{"formula": "Ti3In", "sg": "Pm-3m", "case": "(111) slab, film 4.7 angstroms in thickness", "xc": "GGA-PBEsol", "density of states within about 0.2 eV of the Fermi energy [states/eV per atom]": 2.147}
{"formula": "LaPtAs", "sg": "P63/mmc", "case": "Pb(As), 1-in-12 replacement", "xc": "GGA-PBEsol", "density of states within about 0.4 eV of the Fermi energy [states/eV per atom]": 0.316}
{"formula": "Ca4Mg3", "sg": "R-3", "case": "(11-20) slab, film 14.9 angstroms in thickness", "xc": "BEEF-vdW", "density of states within about 0.2 eV of the Fermi energy [states/eV per atom]": 1.025}
{"formula": "Sr5Ga9", "sg": "C2/m", "case": "neutral Ga vacancy (3-fold site), 42-atom cell", "xc": "r2SCAN-L", "density of states within about 0.4 eV of the Fermi energy [states/eV per atom]": 0.419}
{"formula": "tolovkite (IrSbS)", "sg": "P213", "case": "Br substituting for S, 1 in 8", "xc": "r²SCAN", "lattice constant a [Å]": 6.117, "average distance from the dopant site to its 4 nearest neighbors [Å]": 2.624, "volumetric strain based on volume per atom [%]": 2.181}
{"formula": "InAlPSb", "sg": "Pmc21", "case": "Ge(Sb), 1-in-8 replacement", "xc": "HSE", "calculated maximum bandgap in the neighbourhood of the Fermi energy [eV]": 0.689, "calculated E_gap (HOMO-LUMO) [eV]": 0.000}
{"formula": "Y6AgAuZn4", "sg": "I4/mmm", "xc": "DFT-LDA", "ΔE_f [eV per atom]": -0.47}
{"formula": "Cs2Tl2Te2S", "sg": "P-1", "xc": "r²SCAN", "mean atomic volume [Å³ per atom]": 42.5}
{"formula": "SrCaAu3Ag", "sg": "C2", "xc": "r²SCAN", "ΔE_f [eV per atom]": -0.66}
{"formula": "CrIr2Pd", "sg": "R-3m", "case": "(11-20) slab, film 5.4 angstroms in thickness", "xc": "r²SCAN", "mean nearest-neighbour (NN) spacing [Å]": 2.445, "geometric slab thickness excluding atomic radii [Å]": 4.279, "minimum interatomic distance [Å]": 2.241}
{"formula": "TiRh2Sn", "sg": "I4/mmm", "case": "Va(Rh)^0, 32-atom supercell, referenced to the pure elements", "xc": "GGA-PBEsol", "energy of formation [eV]": 1.70}
{"formula": "MnC4N6", "sg": "P42/mnm", "case": "O substituting for N (next to 1 C), 1 in 24", "xc": "HSE", "remark": "not the ground state; doubtful: the run may have ended in a false, metastable or unconverged electronic or spin state", "net magnetic moment of the simulation cell (spin only) [μB]": 21}
{"formula": "Pt3Cu4", "sg": "R3m", "xc": "MEAM (force field)", "elastic stiffness c44 [GPa]": 45.24, "VRH Poisson's ratio": 0.370, "isotropic aggregate V_P [km/s]": 4.245, "shear sound speed (polycrystalline) [km/s]": 1.928, "θ_D^el [K]": 271.5}
{"formula": "BaNiSi", "case": "(001) thin film, ≈8-Å-thick layer with the outermost Si substituted by Pb, indices in the ordered crystal's lattice basis", "xc": "HSE", "calculated energy gap [eV]": 0.00}
{"formula": "Zr5Ru", "sg": "P4/mmm", "case": "neutral Zr vacancy (site 1 of 3), 24-atom cell, Zr-rich", "xc": "HSE", "remark": "doubtful: it includes the strain energy of another functional's geometry", "energy of formation [eV]": 2.43}
{"formula": "Ca4MgIn3", "sg": "R-3m", "case": "Sn(Mg), 1-in-4 replacement", "xc": "r²SCAN", "ΔE_sub [eV]": -0.99}
{"formula": "Y2Sc2GaN5", "sg": "R3m", "case": "Mn(Sc) (site 2 of 2), 1-in-6 replacement", "xc": "r²SCAN", "calculated maximum bandgap in the neighbourhood of the Fermi energy [eV]": 0.323, "calculated E_gap (HOMO-LUMO) [eV]": 0.296}
{"formula": "CaLaPd4Ga2", "case": "(11-20) thin film, film thickness ~9 Å", "xc": "GGA-PBEsol", "density of states within about 0.2 eV of the Fermi energy [states/eV per atom]": 0.561}
{"formula": "CaPtAl", "sg": "P-62m", "case": "(10-10) surface, 17.8 Å film", "xc": "r²SCAN", "mean nearest-neighbour (NN) spacing [Å]": 2.713, "geometric slab thickness excluding atomic radii [Å]": 17.04, "minimum interatomic distance [Å]": 2.507}
{"formula": "La2PdGe2", "sg": "C2/m", "case": "(010) slab, film 6.6 angstroms in thickness", "xc": "rev-vdW-DF2", "density of states within about 0.2 eV of the Fermi energy [states/eV per atom]": 0.814}
{"formula": "AgCl", "sg": "P42/mnm", "xc": "rVV10", "calculated min. direct gap [eV]": 0.874, "observed": "AgCl (Fm-3m): smallest direct gap = 5.1 eV (roughly, at an unstated temperature, from the absorption edge)"}
{"formula": "NbPt2Pd6", "sg": "C2/m", "case": "(001) slab, film 5.9 angstroms in thickness", "xc": "SCAN+rVV10", "density of states within about 0.2 eV of the Fermi energy [states/eV per atom]": 0.910}
{"formula": "La2ZnO4", "sg": "P-1", "xc": "OFR2", "calculated maximum bandgap in the neighbourhood of the Fermi energy [eV]": 3.158, "calculated E_gap (HOMO-LUMO) [eV]": 3.158}
{"formula": "Mg8Rh2Au", "sg": "C2/m", "case": "(001) slab, film 6.2 angstroms in thickness", "xc": "BEEF-vdW", "density of states within about 0.2 eV of the Fermi energy [states/eV per atom]": 0.465}
{"formula": "CdPbAsP", "sg": "Cc", "case": "(010) slab, film 8.6 angstroms in thickness", "xc": "WC", "remark": "doubtful: it includes the strain energy of another functional's geometry", "γ_surf [J m-2]": 0.57}
{"formula": "Al3PAs2", "sg": "C2", "xc": "GGA-PBEsol", "lowest ω_opt(Γ) (< 0 if imaginary) [cm^-1]": 94.91}
{"formula": "Ni8InSn2", "sg": "Immm", "case": "In(Sn)^0, 33-atom supercell, referenced to the pure elements", "xc": "HSE", "remark": "doubtful: it includes the strain energy of another functional's geometry", "energy of formation [eV]": 0.57}
{"formula": "In3NP2", "sg": "Imm2", "case": "Se(P), 1-in-10 replacement", "xc": "r²SCAN", "ΔE_sub [eV]": -0.27}
{"formula": "theta-Al2O3", "xc": "r²SCAN", "lattice constant a [Å]": 11.80, "length of lattice vector b [Å]": 2.909, "lattice parameter c [Å]": 5.619, "observed": "a = 11.854, b = 2.904, c = 5.622 Å (neutron powder diffraction, on the paper's own axes)"}
{"formula": "MoSiGe", "sg": "P3212", "xc": "GGA-PBEsol", "ΔE_f [eV per atom]": -0.37}
{"formula": "NbNiAs", "sg": "Pnma", "case": "(001) slab, film 10.8 angstroms in thickness", "xc": "r2SCAN+rVV10", "density of states within about 0.2 eV of the Fermi energy [states/eV per atom]": 0.531}
{"formula": "Na2AgSbCl6", "sg": "R3", "case": "Mn substituting for Ag, 1 in 4", "xc": "BEEF-vdW", "calculated maximum bandgap in the neighbourhood of the Fermi energy [eV]": 1.553, "calculated E_gap (HOMO-LUMO) [eV]": 0.000}